Calculated properties

| compound | symmetry | system | functional | remark | result | experimental value |
|---|---|---|---|---|---|---|
| CuNi3Zn4 | #139 | - | PBEsol | - | N(E) within ~0.4 eV of E_F 0.375 states/eV per atom; E_mix (ref. CuZn and NiZn, both P4/mmm) 2.360 meV atom⁻¹ | - |
| TiTaWMo | #35 | - | LDA | - | atomic volume 15.6 Å³/atom | - |
| Ba3SrZr2O8 | #38 | - | SevenNet-0 (machine-learned potential) | - | atomic volume 17.1 Å³/atom | - |
| SnGeSi | #1 | Mg incorporated on the Sn sublattice (next to 3 Ge and 1 Si), 1/8 substitution | PBEsol | - | theoretical highest occupied to lowest unoccupied eigenvalue gap 0.000 eV | - |
| AlBNP | #187 | neutral B antisite on the Al site, 48-atom supercell, elemental reference states | LDA | doubtful: it includes the strain energy of another functional's geometry | defect formation energy 1.39 eV | - |
| h-MgO(11-20) surface | #194 | slab thickness = 5.2 Å | HSE06@PBE | - | theoretical lowest direct band-gap energy E_dir 4.545 eV | bulk MgO (Fm-3m): band gap 7.8 eV |
| Ga5P2As3 | R3m | (11-20) surface, 6.0 Å film | PBE | - | CBM depth below vacuum 4.75 eV | - |
| ordered AlSe0.5S0.5 | #156 | - | MACE-MPA-0+D3(BJ) (machine-learned potential) | - | atomic volume 23.4 Å³/atom | - |
| LaLuO3(11-20) surface | #156 | slab thickness = 5.6 Å | PBEsol | - | CBM depth below vacuum 1.38 eV | - |
| BaNbSbO6 | #149 | - | PBE | - | E_form -2.33 eV atom⁻¹ | - |
| AgCuS | #63 | Co incorporated on the Cu sublattice, doped at 1 in 8, biaxially strained by +1.5% in the (001) plane | PET-OMat-S (machine-learned potential) | - | energy of substitution 0.88 eV | - |
| GeSi2N4(010) surface | #11 | slab thickness = 4.4 Å | HSE06@PBE | - | theoretical bandgap 1.94 eV | - |
| AgCuI2 | #11 | - | rSCAN | doubtful: it includes the strain energy of another functional's geometry | E_form -0.32 eV atom⁻¹ | - |
| rock-salt PbSe | Fm-3m | (001) surface, 9.2 Å film | HSE06@PBE | - | E_vac − E_VBM 4.65 eV | - |
| PbSnSe2(11-20) surface | #166 | slab thickness = 8.5 Å | PBEsol | - | surface energy per unit area 0.33 J m⁻² | - |
| Si2N2O(010) surface | #36 | slab thickness = 11.1 Å | LDA | - | CBM depth below vacuum 3.92 eV | - |